Simulation summary

DFT (r2SCAN) run on K2CoSiO4 (space group I-4) finished: enthalpy of formation = -2.19 eV atom⁻¹
DFT (PBE) run on BaMn2O3 (space group Immm) finished: max. atomic moment = 3.73 μ_B, magnetisation μ0M = 0.00 T, energy gain of the FM state over the most stable alternative spin configuration = -202 meV per magnetic atom; vs experiment: ordered moment 4.7 μB (for Mn, roughly, at 3 K, by neutron diffraction, on a powder)